Simulation summary

[PET-OMAD-S (machine-learned potential)] Cu₄GeS₆Sn (space group Cm): mean atomic volume = 18.7 A^3/atom
[DFT-r2SCAN] AuZn₂ (space group C2/m): mean atomic volume = 15.3 A^3/atom
[rev-vdW-DF2] MgTe (space group R3̄m), biaxial ε_∥ = -0.5%, (0001) plane: mean atomic volume = 32.9 A^3/atom; vs experiment: unstrained MgTe (P63mc): volume = 33.00 Å³/atom (diffraction)
[DFT-PBEsol] In₄LuS₈Sc (space group C2/m), biaxial ε_∥ = -2%, (010) plane: mean atomic volume = 23.1 A^3/atom
[r²SCAN0] FNPbSnSr₆ (space group F4̄3m): mean atomic volume = 28.4 A^3/atom
[DFT-r2SCAN] Cu2CdGeSeSTe2 (space group Cm): mean atomic volume = 24.9 A^3/atom
[DFT-r2SCAN] Mn4CoPd (space group P4/mmm) (remark: doubtful: it relaxed to a cell whose proportions differ from the given one's by over 8%): mean atomic volume = 14.7 A^3/atom
[BEEF-vdW] AcNaSeTe (space group R3m): mean atomic volume = 34.2 A^3/atom
[DFT-PBEsol] ZrMoSiGe (space group Pmm2): mean atomic volume = 16.6 A^3/atom
[r²SCAN+rVV10] AsB₅N₂P₂ (space group I4̄m2), at 2.5 gigapascals: mean atomic volume = 9.5 A^3/atom
[DFT-HSE06] TiIrCoAl (space group F-43m), at 12 GPa: mean atomic volume = 12.8 A^3/atom
[PET-OMAD-S (machine-learned potential)] BeO₂ (space group Pa3̄), biaxial ε_∥ = +2%, (001) plane: mean atomic volume = 6.6 A^3/atom
[DFT-PBEsol] IMnO₂Sb (space group P2₁/m) (remark: not the ground state): mean atomic volume = 20.4 A^3/atom
[DFT-PBEsol] GaSc₂Zr (space group P4/mmm): mean atomic volume = 20.5 A^3/atom
[rSCAN] Al₃Zr (space group P4/mmm): mean atomic volume = 17.8 A^3/atom; vs experiment: Al3Zr (I4/mmm): volume = 17.34 Å³/atom (diffraction)
[DFT-HSE06] RuCu3Al4 (space group P4/mmm): mean atomic volume = 13.3 A^3/atom
[PET-OMAD-S (machine-learned potential)] LaCuS2 (space group P3m1), at 3 GPa: mean atomic volume = 20.7 A^3/atom; vs experiment: LaCuS2 (P21/c) at ambient pressure: volume = 20.86 Å³/atom (diffraction)
[HISS] BeLi₂SiTe₄ (space group I4̄), at 2 gigapascals: mean atomic volume = 25.7 A^3/atom
[MACE-MPA-0 (machine-learned potential)] CoHfZn (space group Cmcm): mean atomic volume = 15.1 A^3/atom
[rVV10] W2TiSe4Te2 (space group P3m1): mean atomic volume = 23.8 A^3/atom
[N12] C₃NbTa₄V (space group P3m1): mean atomic volume = 13.1 A^3/atom
[SevenNet-l3i5 (machine-learned potential)] Tl2PdHgI6 (space group C2/m): mean atomic volume = 43.5 A^3/atom
[r²SCAN+D3(BJ)] Pt₂S₂Se₄Ti (space group P3m1): mean atomic volume = 21.0 A^3/atom
[sX-LDA] CuAu-ordered CuAlSe2 (space group P-4m2), +1.6% uniaxial strain along [110]: mean atomic volume = 21.2 A^3/atom; vs experiment: unstrained CuAlSe2 (I-42d): volume = 21.54 Å³/atom (diffraction)